Computed values

At the r²SCAN level, Zn5MnHf6 (space group Immm, No. 71) shows a formation energy of -0.21 eV/atom.

According to r²SCAN+rVV10, K3TlAs2 (space group Ibam) has a formation energy of -0.46 eV/atom.

At the r²SCAN level, BiFe2O (space group I41/amd, No. 141) shows a formation energy of -0.31 eV/atom.

According to r²SCAN+rVV10, La4Br5Cl (space group C2/m) has a formation energy of -1.92 eV/atom.

According to r²SCAN, MoTi4C5 (space group R-3m, No. 166) has a formation energy of -0.80 eV/atom.

According to r²SCAN+rVV10, Y3K4SbSe8 (space group R-3m, No. 166) has a formation energy of -1.74 eV/atom.

According to r²SCAN, In6Cu3Co (space group P3m1, No. 156) has a formation energy of 0.00 eV/atom.

At the r²SCAN+U level, CoCu2Rb3Cl9 (space group P-3m1, No. 164) shows a formation energy of -1.40 eV/atom.

According to r²SCAN+rVV10, NpH3F9 (space group Cc) has a formation energy of -2.53 eV/atom.

According to r²SCAN+rVV10, ErNaCs2Cl6 (space group Fm-3m, No. 225) has a formation energy of -2.55 eV/atom. In the lab, ErNaCs2Cl6 (Fm-3m) shows a formation enthalpy of -2405 kJ/mol (ideal cryolite (elpasolite), cubic, single crystal, 298 K, solution calorimetry with thermochemical cycle).

According to r²SCAN, Pd2Ta4N (space group Fd-3m, No. 227) has a formation energy of -0.62 eV/atom.

According to r²SCAN+rVV10, Bi2Rh (space group Pnnm, No. 58) has a formation energy of -0.22 eV/atom.

According to r²SCAN+rVV10, Bi2In2PtSe2 (space group C2/m, No. 12) has a formation energy of -0.43 eV/atom.

At the r²SCAN+rVV10 level, C16H20N8O8Zn (space group P-1) shows a formation energy of -0.40 eV/atom.

According to r²SCAN, Sr28In11 (space group Imm2) has a formation energy of -0.39 eV/atom.

According to r²SCAN, AlZn8Pt6 (space group R-3, No. 148) has a formation energy of -0.54 eV/atom.

At the r²SCAN+rVV10 level, C12H18FeO6Sn (space group P-1) shows a formation energy of -0.41 eV/atom.

At the r²SCAN+rVV10 level, Bi2Pd2Ba (space group P21/m, No. 11) shows a formation energy of -0.71 eV/atom.

According to r²SCAN+rVV10, C8H8CdN4S2 (space group C2/c, No. 15) has a formation energy of -0.07 eV/atom.

At the r²SCAN level, LaCO3F (space group P-62m, No. 189) shows a formation energy of -2.93 eV/atom.

According to r²SCAN, Sn (space group I41/amd) has a formation energy of 0.23 eV/atom. Experimentally, Sn (grey, Fd-3m) has a formation enthalpy of -2.1 kJ/mol (298 K).

According to r²SCAN+rVV10, HgRb6O2 (space group P-31m, No. 162) has a formation energy of -0.75 eV/atom.

According to r²SCAN+rVV10, Sr5CaBr12 (space group C2/m) has a formation energy of -2.35 eV/atom.

At the r²SCAN level, Pb3RaF8 (space group I4/mmm, No. 139) shows a formation energy of -2.92 eV/atom.

According to r²SCAN, CuBiF6 (space group Fm-3m, No. 225) has a formation energy of -2.09 eV/atom.

At the r²SCAN+rVV10 level, Cs4AtBr3 (space group Cmmm, No. 65) shows a formation energy of -1.90 eV/atom.

At the r²SCAN level, Rh3CrNa4S8 (space group R-3m, No. 166) shows a formation energy of -1.01 eV/atom.

According to r²SCAN, RhSr3Ge3 (space group Cmcm, No. 63) has a formation energy of -0.63 eV/atom.

At the r²SCAN level, KNp4O12 (space group Im-3m) shows a formation energy of -2.95 eV/atom.

According to r²SCAN+rVV10, Sn2PbPo3 (space group Immm, No. 71) has a formation energy of -0.20 eV/atom.

At the r²SCAN+U level, Ni5GeO10B2 (space group Pmc21, No. 26) shows a formation energy of -1.73 eV/atom.

According to r²SCAN, B2 CdTm has a formation energy of -0.38 eV/atom.